Computed values

CuFeBr₃I (space group P1), Se incorporated on the Br sublattice (site 2 of 3), 1 of 12 replaced; r2SCAN; maximum local spin moment: 3.758 μ_B
Fe₅CoNi₄, (110) thin film, t_film ≈ 8 Å, surface ∥ parent {310}_tet, Mn replacing the outermost Fe; HSE06; maximum local spin moment: 4.232 μ_B
Sc₂MnS₄ (space group C2/m); r2SCAN+rVV10; maximum local spin moment: 4.415 μ_B; vs measured: Sc2MnS4 (cubic spinel, Fd-3m): ordered moment = 5.27 μB (single crystal, for Mn, 1.38 K, single-crystal neutron diffraction refinement)
magnesium boron nitride (Mg₃BN₃) (space group P4/mmm), Ge incorporated on the B sublattice, 1 of 8 replaced; TASK; maximum local spin moment: 0.127 μ_B
RuAgCu₂ (112̄0) (space group P3m1), film thickness 8.0 Å; r2SCAN (remark: doubtful); maximum local spin moment: 1.101 μ_B
NbV3O8 (space group Cm); HSE12; maximum local spin moment: 1.557 μ_B
chromium selenide bromide (CrSeBr) (space group P3m1), two-dimensional crystal, 3-layer-thick film; LDA; maximum local spin moment: 2.857 μ_B; magnetocrystalline anisotropy per atom (positive favours an easy axis over an easy plane): -0.001 meV atom⁻¹; MAE per unit area of the film (positive for easy axis): -0.018 mJ/m²; μ_orb of the most magnetic element: 0.009 μ_B
MnGa₂S₂Se₂ (space group P1); r2SCAN+rVV10; maximum local spin moment: 4.361 μ_B